Calculated properties

| crystal | symmetry | case | method | remark | result | experiment |
|---|---|---|---|---|---|---|
| TiPt2Se3Te3 | P31m, trigonal | - | r2SCAN-L | - | calculated electronic band gap 0.2 eV | - |
| HfZr4C4P | I4/mmm, tetragonal | - | PBEsol | - | cell volume per atom 14 Å^3/atom | - |
| ScHf3C2Te2 | P3m1 | - | PBEsol | - | cell volume per atom 17 Å^3/atom | - |
| GeSe | P63/mmc | at 2 GPa | vdW-DF-cx | - | calculated electronic band gap 0.0 eV | GeSe (orthorhombic, Pnma) at ambient pressure: band gap = 1.16 eV |
| SrLaScO4 | I4mm, tetragonal | - | GW (G₀W₀@r2SCAN) | - | calculated direct band gap 5.132 eV | - |
| cubic SrNbO3 | - | at 5 GPa | PBEsol | - | near-Fermi-level density of states (DOS, window half-width ≈ 0.2 eV) 0.227 states/eV per atom | - |
| AmAs | R-3m, rhombohedral | - | PBEsol | not the ground state | bulk modulus 68 GPa | - |
| L12 TiPd3 | - | - | r2SCAN | - | cell volume per atom 15 Å^3/atom | volume = 13.94 Å³/atom (diffraction) |